1. (001) NaCl-type barium sulfide surface, t_film = 12.9 Å: GGA-PBE ionization potential (IP) 4.22 eV; vs expt.: BaS (cubic, Fm-3m): ionisation energy 4.9 eV (298 K, photoelectric threshold)
2. (001) Sc2InN3 surface in Immm, t_film = 9.7 Å: GGA-PBE ionization potential (IP) 3.80 eV
3. (001) baddeleyite-type hafnium oxide surface, t_film = 7.9 Å: r²SCAN ionization potential (IP) 7.48 eV
4. (10-10) hexagonal InGaO3 surface, t_film = 8.6 Å: PBE+D3(BJ) ionization potential (IP) 6.01 eV
5. arsenic triselenide, neutral As-on-Se antisite defect (site 1 of 2) in a sheet, cell size N_atoms = 30: PBE+D3(BJ) ionization potential (IP) 5.02 eV
6. In3GaSe4 in Pm, 2D sheet, 1L: PBE+D3(BJ) (remark: doubtful) ionization potential (IP) 6.01 eV
7. Bi3SbSe2Te4 in Cm, 2D sheet, 2-layer: DFT-LDA (remark: doubtful) ionization potential (IP) 5.76 eV
8. (0001) beta-silicon nitride surface in P6_3/m, t_film = 4.4 Å: DFT-LDA ionization potential (IP) 6.05 eV
9. (110) chalcopyrite-type LiPN2 surface, t_film = 4.8 Å: HSE06@PBE ionization potential (IP) 6.62 eV
10. InTe in I4/mcm, (101) surface, 5.4 Å film: GGA-PBEsol ionization potential (IP) 4.67 eV
11. (0001) CaMg2Sb2 surface in P-3m1, t_film = 14.9 Å: PBE+D3(BJ) ionization potential (IP) 3.88 eV
12. Bi4SeTe5, neutral Te vacancy (site 2 of 3) in a sheet, cell size N_atoms = 20: HSE06+D3(BJ) (remark: doubtful) ionization potential (IP) 5.05 eV
13. rutile (titanium dioxide), (110) surface, t_film = 13.0 Å: r2SCANh ionization potential (IP) 8.28 eV; vs expt.: ionisation energy 8.2 eV ((110) face)
14. (001) potassium fluoride surface in Fm-3m, t_film = 16.0 Å: HSE ionization potential (IP) 7.55 eV; vs expt.: KF (Fm-3m): ionisation energy 10.44 eV (photoelectric threshold)
15. (110) zinc blende indium antimonide surface in F-43m, t_film = 9.1 Å: DFT-LDA ionization potential (IP) 4.74 eV; vs expt.: ionisation energy 4.84 eV (single crystal, (110) face, 1x1 surface)
16. (001) rock salt cesium chloride surface, t_film = 14.2 Å: rVV10 ionization potential (IP) 5.87 eV; vs expt.: CsCl (Pm-3m): ionisation energy 7.71 eV (photoelectric threshold)
17. (010) GeSnO4 surface in Cmmm, t_film = 6.6 Å: HSE06@PBE ionization potential (IP) 9.07 eV
18. (100) Ga3P2As surface in I-4m2, t_film = 5.8 Å: SCAN ionization potential (IP) 5.39 eV
19. W2Se3Te in C2/m, 2D sheet, 1L: LAK (remark: doubtful) ionization potential (IP) 4.79 eV
20. boron nitride, 2D sheet: HSE ionization potential (IP) 6.62 eV
21. (010) sodium selenate surface in Fddd, t_film = 10.4 Å: vdW-DF-cx ionization potential (IP) 6.96 eV
22. (010) Ga2AlAsSb2 surface in Imm2, t_film = 8.5 Å: GGA-PBE ionization potential (IP) 4.64 eV
23. orthorhombic tridymite (silica) in C222_1, (110) surface, t_film = 4.4 Å: HSE06@PBE ionization potential (IP) 9.71 eV; vs expt.: SiO2 (amorphous): ionisation energy 9.4 eV
24. (11-20) lithium zinc antimonide surface in P6_3mc, t_film = 4.3 Å: DFT-LDA ionization potential (IP) 4.48 eV
25. ScInAlN3 in P3m1, (11-20) surface, 6.3 Å film: PW91 ionization potential (IP) 4.36 eV
26. AlGa2N3 in Imm2, (100) surface, 6.3 Å film: PBE+D3(BJ) ionization potential (IP) 5.68 eV
27. (110) YScInN3 surface in I4mm, t_film = 9.4 Å: DFT-LDA ionization potential (IP) 4.07 eV
28. (001) orthorhombic antimony trioxide surface in Pccn, t_film = 5.4 Å: GGA-PBEsol ionization potential (IP) 6.06 eV
29. (010) cadmium stannate surface in Pbam, t_film = 5.0 Å: GGA-PBE ionization potential (IP) 5.63 eV
30. CuPt-ordered Ga2AsSb in R3m, (11-20) surface, 8.3 Å film: GGA-PBE ionization potential (IP) 4.64 eV
31. (100) InGaAlAs3 surface in Imm2, t_film = 4.1 Å: DFT-LDA ionization potential (IP) 5.27 eV
32. silver chloride, thin (001)-oriented layer, ≈11 Å thick, Ag → Cu substitution at the outermost Ag sites: DFT-LDA ionization potential (IP) 5.61 eV